Simulation summary

| Compound | Space group | Functional | Volume [Å³/atom] | measured |
|---|---|---|---|---|
| UIrGe2 | Immm | r²SCAN | 19.3 | - |
| CrV(BO3)2 | R-3 | HSE06 | 8.8 | - |
| chalcopyrite-type NaPN2 | - | r²SCAN | 10.7 | volume 10.78 Å³/atom (diffraction) |
| Li2SrOs2O7 | I4/mmm | r²SCAN | 11.1 | - |